Computed values

| crystal | space group | system | method | remark | result | experiment |
|---|---|---|---|---|---|---|
| monoclinic NaOH | P2<sub>1</sub>/m | (010)-oriented surface, 6.7 Å thick layer | DFT (LDA) | - | ionization energy 4.40 eV | - |
| In7GaTeSe7 | P3m1 | Sb substituting for Se (site 4 of 7), 1 in 28 | PBE+D3(BJ) | - | lattice parameter along the a axis 4.061 Å; unit-cell parameter c 33.03 Å; mean dopant–neighbour distance over the 3 closest atoms 2.783 Å; per-atom volume change ΔV/V<sub>0</sub> 0.352 % | - |
| Ba2SrTi3O9 | P-3m1 | - | SevenNet-0 (machine-learned potential) | - | θ<sub>D</sub> from the mean sound velocity 589.8 K | - |
| ZrTiSi2 | Pmn21 | (100) surface, 3.7 Å film | DFT (LDA) | - | electronic DOS in a window of about ±0.2 eV centered on the Fermi energy 0.777 states/eV per atom | - |
| TiMgO<sub>3</sub> | P4mm | - | DFT-PBEsol | - | average ε<sub>∞</sub> 4.233; long-wavelength refractive index n<sub>∞</sub> averaged over polarisation directions 2.057; birefringence (n<sub>e</sub> − n<sub>o</sub>) -0.066 | TiMgO3 (geikielite (hexagonal), R-3): refractive index 2.19 (mean index) |
| zinc-blende AlN | - | (110)-oriented surface, 6.2 Å thick layer | DFT-PBE | - | computed min. direct gap 2.742 eV | AlN (F-43m): smallest direct gap 5.93 eV (film, spectroscopic ellipsometry) |
| rock-salt HfN | Fm-3m | (001)-oriented surface, 18.2 Å thick layer | rev-vdW-DF2 | - | electronic DOS in a window of about ±0.2 eV centered on the Fermi energy 0.316 states/eV per atom | - |
| ZnSe | - | In<sub>Zn</sub> center, 1 in every 16 substituted | DFT-PBEsol | doubtful | M<sub>tot</sub> per cell 0.923 μB | - |
| SnHgTi<sub>2</sub> | Pmmm | (110)-oriented surface, 4.8 Å thick layer | DFT-PBE | - | computed bandgap energy 0.00 eV | - |
| 4H-ZnS | - | (11-20)-oriented surface, 7.6 Å thick layer | DFT-PBEsol | - | ionization energy 6.17 eV | ZnS (phase not stated): ionisation energy 7.5 eV |
| ZrO<sub>2</sub> | P4<sub>2</sub>/nmc | - | RPBE | - | computed min. direct gap 4.013 eV | ZrO2 (tetragonal, P42/nmc): smallest direct gap 5.87 eV (film, nanostructure, 5 nm layers in Al2O3 nanolaminate, Al2O3 absorption subtracted, optical transmission and reflection) |
| Li<sub>3</sub>As | Fm-3m | (110)-oriented surface, 6.5 Å thick layer | DFT (LDA) | - | computed bandgap energy 0.70 eV | - |